formula	space group	system	theory	result	lab value
Zr3Ga2	P4/mbm, No. 127	-	PBE	mean atomic volume 20.1 Å3/atom	volume = 19.94 Å³/atom (diffraction)
Sn2Ge3C3	P3m1, No. 156	-	r2SCAN	mean atomic volume 16.9 Å3/atom	-
ZnSiN2	P3m1, No. 156	+1.5% biaxial strain in (0001), no Poisson relaxation	HSE06@PBE	calculated bandgap energy 2.06 eV	-
Ni3O4 spinel	-	(001) plane strained biaxially by +2%	PBEsol	mean atomic volume 9.3 Å3/atom	-